vdW-DF-C09 run on Ga2Te3 in I41md, Sb substituting for Te (2-fold site), 1 in 18 (remark: doubtful) finished: calculated largest spacing between adjacent energy levels near the Fermi level = 0.564 eV; vs expt.: undoped Ga2Te3 (sphalerite, F-43m): band gap 1.35 eV (298 K)
DFT-HSE06 run on GaIrTiMg in F-43m, cubic, tantalum replacing titanium, 1 in 16 finished: calculated largest spacing between adjacent energy levels near the Fermi level = 1.590 eV, calculated occupied-unoccupied gap = 0.000 eV
DFT-HSE06 run on ZrCs2I3Cl3 in Fmm2, orthorhombic, tellurium replacing chlorine (site 2 of 2), 8.33% Te finished: calculated largest spacing between adjacent energy levels near the Fermi level = 1.583 eV, calculated occupied-unoccupied gap = 1.583 eV, net μ_spin per cell = 1 μB, maximum spin magnetic moment on a single atom = 0.552 μB
DFT-HSE06 run on CaTeO4 in Pbcn, Cu substituting for Ca, 1 in 8 (remark: doubtful) finished: calculated largest spacing between adjacent energy levels near the Fermi level = 3.352 eV
DFT-HSE06 run on AlIn3As3Sb in Pmm2, orthorhombic finished: calculated largest spacing between adjacent energy levels near the Fermi level = 0.688 eV, calculated occupied-unoccupied gap = 0.688 eV
DFT-HSE06 run on NiSc7Cl12 in R-3, rhombohedral, zirconium replacing scandium (next to 6 Cl), 1 in 14 (remark: doubtful) finished: calculated largest spacing between adjacent energy levels near the Fermi level = 0.445 eV
PBE0 run on stannite Cu2HgSiTe4 in I-42m finished: calculated largest spacing between adjacent energy levels near the Fermi level = 1.613 eV, calculated occupied-unoccupied gap = 1.613 eV
DFT-HSE06 run on SnGeS3 in P21/c, monoclinic, bromine replacing sulfur (site 2 of 3), 1 in 24 finished: calculated largest spacing between adjacent energy levels near the Fermi level = 1.033 eV, calculated occupied-unoccupied gap = 1.033 eV, net μ_spin per cell = 1 μB, maximum spin magnetic moment on a single atom = 0.179 μB; vs expt.: undoped SnGeS3 (P21/c): band gap 2.23 eV
DFT-r2SCAN run on HgCd3MgTe5 in R3m, rhombohedral, arsenic replacing tellurium (next to 3 Cd and 1 Mg), 1 in 20 finished: calculated largest spacing between adjacent energy levels near the Fermi level = 0.741 eV, calculated occupied-unoccupied gap = 0.000 eV
DFT-r2SCAN run on Sn2Zn3CdO8 in R-3m, rhombohedral finished: calculated largest spacing between adjacent energy levels near the Fermi level = 0.924 eV, calculated occupied-unoccupied gap = 0.924 eV
M06-SX run on hexagonal perovskite barium nickelate finished: calculated largest spacing between adjacent energy levels near the Fermi level = 3.641 eV, calculated occupied-unoccupied gap = 3.641 eV
HISS run on InGaAl2N4 in P-42c, P substituting for N, 1 in 16 finished: calculated largest spacing between adjacent energy levels near the Fermi level = 2.708 eV, calculated occupied-unoccupied gap = 2.708 eV
HSEsol run on Mo3S2SeTe3 in Cm, monoclinic finished: calculated largest spacing between adjacent energy levels near the Fermi level = 1.183 eV, calculated occupied-unoccupied gap = 1.183 eV
DFT-HSE06 run on Au2KRb3Sb2 in Pm, monoclinic, neutral rubidium monovacancy (site 3 of 3), 32-atom cell (remark: doubtful: the k-mesh, or the interpolation on it, may be too coarse) finished: calculated largest spacing between adjacent energy levels near the Fermi level = 1.350 eV
SCAN0 run on AlGa5Sb6 in Pmm2, orthorhombic finished: calculated largest spacing between adjacent energy levels near the Fermi level = 1.591 eV, calculated occupied-unoccupied gap = 1.591 eV
DFT-HSE06 run on β-Ge3N4 in P63/m, Re substituting for Ge, 1 in 18 finished: calculated largest spacing between adjacent energy levels near the Fermi level = 1.545 eV, calculated occupied-unoccupied gap = 1.457 eV, net μ_spin per cell = 1 μB
DFT-HSE06 run on Zn2La2AsSbO2 in P4mm, tetragonal, cadmium replacing zinc, 1 in 8 finished: calculated largest spacing between adjacent energy levels near the Fermi level = 0.993 eV, calculated occupied-unoccupied gap = 0.993 eV
ωB97X run on Tl2ZrBr6 in C2/m, Zn substituting for Tl, 1 in 8 (remark: doubtful) finished: calculated largest spacing between adjacent energy levels near the Fermi level = 5.735 eV
OFR2 run on Be25As2Te27 in Imm2, orthorhombic, middle pair finished: calculated largest spacing between adjacent energy levels near the Fermi level = 0.960 eV, calculated occupied-unoccupied gap = 0.000 eV
DFT (LDA) run on AlBN2 in Imm2, orthorhombic, zinc replacing boron (site 1 of 3), 12.5% Zn (remark: doubtful: the cells may differ in a second way, such as a distortion that only some of them made, so their differences needn't come from the stated change) finished: calculated largest spacing between adjacent energy levels near the Fermi level = 1.756 eV
DFT-HSE06 run on Sr3RaS4 in Cmmm, orthorhombic, indium replacing strontium (site 1 of 2), 1 in 12 finished: calculated largest spacing between adjacent energy levels near the Fermi level = 2.157 eV, calculated occupied-unoccupied gap = 0.000 eV
mBEEF run on AlIn2PAs2 in P3m1, trigonal, neutral indium monovacancy (site 3 of 4), 48-atom cell finished: calculated largest spacing between adjacent energy levels near the Fermi level = 0.611 eV
DFT-HSE06 run on Zn2MgSe2Te in P3m1, trigonal finished: calculated largest spacing between adjacent energy levels near the Fermi level = 1.374 eV, calculated occupied-unoccupied gap = 1.374 eV
DFT-PBEsol run on NbVO5 in P21/m, Ta substituting for V, 25% Ta finished: calculated largest spacing between adjacent energy levels near the Fermi level = 1.619 eV, calculated occupied-unoccupied gap = 1.619 eV
DFT-HSE06 run on Al2BP2As in P3m1, trigonal, lead replacing aluminum (site 4 of 4), 1 in 16 finished: calculated largest spacing between adjacent energy levels near the Fermi level = 0.704 eV, calculated occupied-unoccupied gap = 0.000 eV
LDA+U run on monoclinic indium vanadate in C2/m, monoclinic finished: calculated largest spacing between adjacent energy levels near the Fermi level = 3.104 eV, calculated occupied-unoccupied gap = 3.104 eV
HSE12s run on NiSe2V2O10 in P-1, triclinic finished: calculated largest spacing between adjacent energy levels near the Fermi level = 3.104 eV, calculated occupied-unoccupied gap = 3.104 eV, maximum spin magnetic moment on a single atom = 1.780 μB
DD-r2SCANH run on BaCu2O4 in I41/a finished: calculated largest spacing between adjacent energy levels near the Fermi level = 1.756 eV, calculated occupied-unoccupied gap = 1.756 eV
r2SCAN+rVV10 run on CuC3NH4I, sheet finished: calculated largest spacing between adjacent energy levels near the Fermi level = 0.996 eV, calculated occupied-unoccupied gap = 0.996 eV
r2SCAN-L run on LuF3 in Pm-3m, Hf substituting for Lu, 1 in 8 finished: calculated largest spacing between adjacent energy levels near the Fermi level = 6.043 eV, calculated occupied-unoccupied gap = 0.000 eV
DD-RSH-CAM run on strontium phosphide in P-3m1, trigonal finished: calculated largest spacing between adjacent energy levels near the Fermi level = 1.368 eV, calculated occupied-unoccupied gap = 1.368 eV
AM05 run on zinc-blende boron nitride finished: calculated largest spacing between adjacent energy levels near the Fermi level = 4.252 eV, calculated occupied-unoccupied gap = 4.252 eV; vs expt.: band gap 6.4 eV (zincblende, 300 K)